KRbH2 [P4/mmm] by DFT (PBEsol) → density 2.177 g/cm3, average nearest-neighbor distance 2.889 Å, average distance from K to its 6 nearest neighbors 2.890 Å, average distance from Rb to its 6 nearest neighbors 2.890 Å
beryllium [P63/mmc] by DFT (PBEsol) → density 1.905 g/cm3, average nearest-neighbor distance 2.208 Å, a-axis lattice constant 2.255 Å, c-axis length 3.567 Å, average distance from the Be site to its 12 nearest neighbors 2.232 Å [experiment: density 1.86 g/cm³ (hcp), a = 2.27, c = 3.59 Å (hexagonal)]
MoW2VC4 [Pmm2] by DFT (PBEsol) → density 11.72 g/cm3, average nearest-neighbor distance 2.159 Å, a-axis lattice constant 2.876 Å, length of lattice vector b 5.569 Å, c-axis length 4.975 Å, average distance from the V site to its 6 nearest neighbors 2.153 Å
SrCd2P2 [P-3m1] by DFT (PBEsol) → density 5.363 g/cm3, average nearest-neighbor distance 2.712 Å, a-axis lattice constant 4.314 Å, c-axis length 7.191 Å, average distance from the Cd site to its 4 nearest neighbors 2.653 Å [experiment: a = 4.338 Å (powder, Guinier X-ray diffraction)]